Simulation summary

Within r2SCAN, rhombohedral Pt2Cu3Ga2 [R3m, rhombohedral] (+3% [0001] uniaxial strain) is found to have a cell length a of 2.759 angstrom, a unit-cell edge length c of 44.59 angstrom, a ρ of 12.21 g cm⁻³, a mean distance to the closest neighbouring atom of 2.635 angstrom, a minimum first-shell coordination distance d_min of Ga of 2.604 angstrom and a largest Ga–ligand distance in the first coordination shell of 2.759 angstrom.
When Cd2As3I (C2/c) is measured, a = 8.436, b = 9.594, c = 7.952 Å (diffraction structure refinement, on the paper's own axes). monoclinic Cd2As3I [C2/c, monoclinic] was studied in r2SCAN, where its cell length a equals 8.525 angstrom, its unit cell dimension b equals 9.679 angstrom, its unit-cell edge length c equals 8.052 angstrom, its ρ equals 5.861 g cm⁻³, its mean distance to the closest neighbouring atom equals 2.608 angstrom and its conventional unit-cell parameter β equals 100.5 degrees.